Computed values

At the DFT (r2SCAN) level, cubic perovskite PbZrO₃ shows a cell volume per atom of 14.4 Å³/atom. Experiment gives PbZrO3 (Pbam) a volume of 14.25 Å³/atom (300 K, diffraction). At the DFT (r2SCAN) level, AgNi₃O₂F₆ [#164] shows an enthalpy of formation of -1.61 eV per atom. According to DFT (r2SCAN), La2FeReN6 [Fm-3m] has a largest local moment of 1.98 Bohr magnetons, a magnetisation μ_0M of 0.31 T, a magnitude of the spin polarization at the Fermi level of 84 % and a magnetic energy difference ΔE = E_other − E_FM (lowest-energy other order) of 112 meV per magnetic atom. According to AFQMC on cohesion (with the RPA's size correction), PbF₄ [#139] has an AFQMC atomization energy per atom of 3.37 eV per atom and a correlation fraction of the cohesive energy (E_coh^corr/E_coh) of 45 %. When PbF4 (I4/mmm) is measured, the cohesive energy is 3.02 eV per atom (heats of formation). At the DFT (PBE) level, La₃TiSb₅ [#193] shows a total magnetic moment per atom of 0.00 μB per atom. At the r2SCAN+rVV10 level, rhombohedral GeTe shows a K_0 of 37 GPa. Experiment gives GeTe (R3m) a bulk modulus of 36.7 GPa (resonant ultrasound spectroscopy at room temperature). At the a learned potential, on a structure that the potential relaxed and DFT didn't level, K₂Ti₂As₂O [#12] shows a MLIP-relaxed volume (no DFT relaxation) of 24.57 Å³/atom, a formation energy from a machine-learning potential on its own relaxed structure without DFT relaxation of -1.175 eV per atom and a MLIP energy above competing phases (MLIP-relaxed structure, no DFT relaxation) of 161 meV atom⁻¹. At the DFT (r2SCAN) level, Sc₂Pt₂In [#71] shows a cell volume per atom of 19.3 Å³/atom. According to DFT (r2SCAN), HfCoZnAl₄ [#123] has a total magnetic moment per atom of 0.00 μB per atom. According to hybrid DFT (HSE06), NSe2Br3 [P21/m] has a calculated minimum vertical gap between the valence and conduction bands of 2.13 eV. At the DFT (r2SCAN) level, BaTe₂O₇ [#15] shows an elastic shear modulus of 61 GPa and a Young's modulus E of 152 GPa. According to constrained RPA (on PBEsol's bands without spin), VBrCl [#156] has an on-site Coulomb repulsion U in the frontier d bands from constrained RPA of 3.2 eV, a cRPA Hund's coupling J for the frontier d bands of 0.40 eV, a cRPA U/W ratio of the frontier d bands of 2.54 and an ion-to-ion electron-transfer cost over the orbitals' spread due to hopping of 2.74. According to DD-r2SCANH with spin-orbit coupling, HfZr₂O₆ [#15] has a calculated band gap E_g of 6.59 eV. At the DFT (PBE) level, Y₂MgAs₂ [#127] shows an enthalpy of formation of -1.13 eV per atom. At the r2SCAN+rVV10 level, Tl₂PbCdTe₄ [#23] shows a total magnetic moment per atom of 0.00 μB per atom. At the DFT (r2SCAN) level, AuIrF₈ [#5] shows a total magnetic moment per atom of 0.00 μB per atom. According to DFT (r2SCAN), PbCdTi2O6 [P-3] has a cell volume per atom of 14.2 Å³/atom. At the the RPA on formation and cohesion (on PBEsol's orbitals) level, BeBP₂ [#122] shows a ΔE_f^RPA of -0.18 eV per atom and a cohesive energy in the random-phase approximation of 4.03 eV per atom. According to DFT (PBE), monoclinic Li2ZrO3 [C2/c] has an elastic shear modulus of 52 GPa and a Young's modulus E of 133 GPa. According to r2SCAN+rVV10, pyrite-type SnO2 [Pa-3] has an enthalpy of formation of -1.87 eV per atom. Experimentally, SnO2 (tetragonal, P42/mnm) has a formation enthalpy of -580.7 kJ/mol, or -2.006 eV/atom (298 K). According to hybrid DFT (HSE06), CsPbF₃ [#194] has a calculated band gap E_g of 4.85 eV. At the hybrid DFT (HSE06) level, Mg₃BeSe₄ [#215] shows a calculated band gap E_g of 3.72 eV. According to G₀W₀@r2SCAN, NaInSe₂ [#166] (start: r²SCAN) has a lowest direct QP gap from one-shot GW starting from r2SCAN of 2.54 eV and a G₀W₀/r²SCAN gap difference E_g(direct) − E_g(fundamental) of 0.27 eV. At the r2SCAN+rVV10 level, NaOH·4H₂O [#38] shows a cell volume per atom of 8.2 Å³/atom.